Computed values

Sr6Si5N2 (Pmmn) was studied in r²SCAN, where its cell volume per atom equals 24.7 Å3/atom.
Within r2SCAN+rVV10, rubidium sodium silver chloride (Rb2NaAgCl5) (Cmc2_1, no. 36) is found to have a cell volume per atom of 27.6 Å3/atom.
intermetallic Ti2MnAu (P4/mmm, no. 123) was studied in r²SCAN, where its cell volume per atom equals 16.2 Å3/atom.
intermetallic La3Ir2Zn (Pnma, no. 62) was studied in r²SCAN, where its cell volume per atom equals 25.4 Å3/atom.
Within r²SCAN, intermetallic BaSrMg2 (P4/mmm, no. 123) is found to have a cell volume per atom of 39.4 Å3/atom.
Hf3Pd4Sb4 (Pm) was studied in r²SCAN, where its cell volume per atom equals 20.7 Å3/atom.
CuMn4GaSe8 (F-43m) was studied in r²SCAN, where its cell volume per atom equals 21.3 Å3/atom.
rubidium silver chromium chloride (RbAg2CrCl8) (P-1, no. 2) was studied in r2SCAN+U+rVV10, where its cell volume per atom equals 25.8 Å3/atom.
Within r²SCAN, cesium palladium hydride (Cs3PdH7) (P4/mbm, no. 127) is found to have a cell volume per atom of 20.0 Å3/atom.
thallium lead bismuth chloride (TlPbBiCl6) (P-31c, no. 163) was studied in r2SCAN+rVV10, where its cell volume per atom equals 33.3 Å3/atom.
Within r²SCAN, barium platinum tin oxide (Ba2Pt3SnO12) (Cm, no. 8) is found to have a cell volume per atom of 14.3 Å3/atom.
intermetallic ScMgPd (P-62m, no. 189) was studied in r²SCAN, where its cell volume per atom equals 19.2 Å3/atom.
lithium tantalum hydride (LiTa2H6) (C2/m, no. 12) was studied in r²SCAN, where its cell volume per atom equals 7.6 Å3/atom.
radium lutetium protactinium oxide (Ra2LuPaO6) (Fm-3m, no. 225) was studied in r²SCAN, where its cell volume per atom equals 17.0 Å3/atom.
Within r²SCAN, PtAsO4 (I4_1md, no. 109) is found to have a cell volume per atom of 10.8 Å3/atom.
Y8Pt3PTe4 (R-3m, no. 166) was studied in r2SCAN+rVV10, where its cell volume per atom equals 26.6 Å3/atom.
Within r²SCAN, intermetallic Sc3MgFe (Pmma, no. 51) is found to have a cell volume per atom of 21.3 Å3/atom.
CaY8 (I4/mmm) was studied in r²SCAN, where its cell volume per atom equals 34.7 Å3/atom.
CaBiVO5 (P-1) was studied in r²SCAN, where its cell volume per atom equals 14.8 Å3/atom. In the lab, CaBiVO5 (Pbca) shows a volume of 14.78 Å³/atom (diffraction).
sodium lithium rhenium oxide (Na4LiReO6) (C2/m, no. 12) was studied in r²SCAN, where its cell volume per atom equals 11.3 Å3/atom.
ZrNbSnC (P-3m1) was studied in r²SCAN, where its cell volume per atom equals 16.9 Å3/atom.
Within r²SCAN, rhodium germanide (Rh5Ge3) (Pbam, no. 55) is found to have a cell volume per atom of 14.2 Å3/atom.
Sc8AsP3Se4 (R-3m, no. 166) was studied in r²SCAN, where its cell volume per atom equals 19.9 Å3/atom.
strontium rhenium sulfide (Sr2Re6S11) (R-3c, no. 167) was studied in r²SCAN, where its cell volume per atom equals 20.1 Å3/atom.
lithium beryllium bromide (LiBeBr3) (P2_1/m, no. 11) was studied in r2SCAN+rVV10, where its cell volume per atom equals 23.9 Å3/atom.
barium gallium chromium oxide (BaGa3Cr9O19) (P6_3mc, no. 186) was studied in r2SCAN+U, where its cell volume per atom equals 10.5 Å3/atom.
chromium rhodium germanide (Cr2Rh5Ge) (Pbam, no. 55) was studied in r²SCAN, where its cell volume per atom equals 13.6 Å3/atom.
CaMg14Ti (Pm) was studied in r²SCAN, where its cell volume per atom equals 23.3 Å3/atom.
Within r2SCAN+U, cerium uranium chloride (CeUCl6) (P-6, no. 174) is found to have a cell volume per atom of 26.5 Å3/atom.
BaAu2SnSe3S (P1, no. 1) was studied in r2SCAN+rVV10, where its cell volume per atom equals 28.1 Å3/atom.
cesium rubidium zinc iodide (CsRbZnI4) (P2_1/m, no. 11) was studied in r2SCAN+rVV10, where its cell volume per atom equals 43.4 Å3/atom.
Within r²SCAN, Sc4CO2N (I4/mmm) is found to have a cell volume per atom of 11.5 Å3/atom.